DFT results

| compound | symmetry | system | method | remark | calculated bandgap energy [eV] | experiment |
|---|---|---|---|---|---|---|
| W2Te3S | - | two-dimensional structure, -1.5% equibiaxial in-plane strain | HSE06 | - | 1.79 | - |
| MgCd3Zn3O7 | Cm | - | PBE | - | 0.34 | - |
| Ge3Si2C7 | Cm | +2.4% biaxial strain in the (100) plane, other dimensions held | r2SCAN | - | 0.00 | - |
| Ga4Te2SeS | P3m1 | +2.4% biaxial strain in the (0001) plane | PBEsol0 | doubtful: the step to a band edge, which was taken from another method's bands, may not hold here | 0.76 | - |
| Li2TaNbO6 | C2 | uniaxially strained by -2% along [010] | PBE0@PBE | - | 6.45 | - |
| hexagonal antiperovskite Ba3NBi | - | - | HSE06 | - | 1.24 | - |
| Sb2Te3 | R-3m | - | r2SCAN+D3(BJ) | - | 0.29 | band gap = 0.28 eV |
| PdCoOSe | R3m | +1.5% uniaxial strain along [0001] | LDA | - | 0.00 | - |
| NbO2 | Fm-3m | - | PBE | - | 0.00 | NbO2 (I41/a): band gap = 0.88 eV |
| In2AlGaO6 | Cm | - | HSE06@PBE | - | 3.84 | - |
| YScAlN3 | P3m1 | ε_biax = +1.5% in the (0001) plane | GW (G0W0 from PBE) | - | 1.11 | - |
| BiSbSTe2 | - | two-dimensional structure, +0.5% equibiaxial in-plane strain | PBE+SOC | - | 0.38 | - |
| GaIn2As3 | Cmcm | at 3 GPa | PBEsol | - | 0.00 | - |
| Ge2SbAuTe5 | P3m1 | ε_biax = -2% in the (0001) plane | PBEsol | - | 0.00 | - |
| K2SnCl6 | P21/c | +0.8% biaxial strain in the (010) plane | TASK | - | 4.12 | - |
| Hf2Ti2C3N | R3m | - | LDA | - | 0.00 | - |
| InAlAsP | Pmm2 | - | GW (G0W0 from PBE) | - | 1.57 | - |
| GaScO3 | R3m | fixed GaAlO3 cell | r2SCAN | - | 3.47 | - |
| In2GaAlS6 | R3 | P = 1 GPa | HSE06@PBE | - | 1.66 | - |
| InGaAl4Sb6 | P3m1 | ε_biax = -0.8% in the (0001) plane | PBEsol | doubtful: the gap is so narrow that the bands may be crossed or inverted | 0.14 | - |
| PtNiSi2 | Pmn21 | uniaxially strained by -1.5% along [010] | PBE | - | 0.00 | - |
| W4SeTe7 | P3m1 | - | LDA | - | 0.60 | - |
| LaYNb2O8 | C2 | ε_biax = +4.5% in the (010) plane | WC | - | 3.35 | - |
| GaAs | F-43m | fixed GaP cell | B3LYP | - | 2.46 | unstrained GaAs (cubic, F-43m): band gap = 1.42 eV (direct) |
| MnMoN2 | P-6m2 | P = 12 GPa | HSEsol | - | 0.00 | - |
| RhCoIr2 | C2/m | - | r2SCAN | not the ground state | 0.00 | - |
| Mn2Fe2PdNi3 | Pmmm | - | r2SCAN | - | 0.00 | - |
| GeSiN2O | Cm | - | GW (G0W0 from PBEsol) | - | 5.79 | - |
| Sn2STe | - | sheet | HSE06@PBE | - | 0.84 | - |
| stannite Cu2CdSiTe4 | I-42m | - | WC | - | 0.35 | - |
| GeSi3O8 | P2/m | - | GW (G0W0 from PBE) | - | 6.36 | - |
| Au2Ga2Se3Te | P3m1 | - | RPBE+D3 | - | 0.00 | - |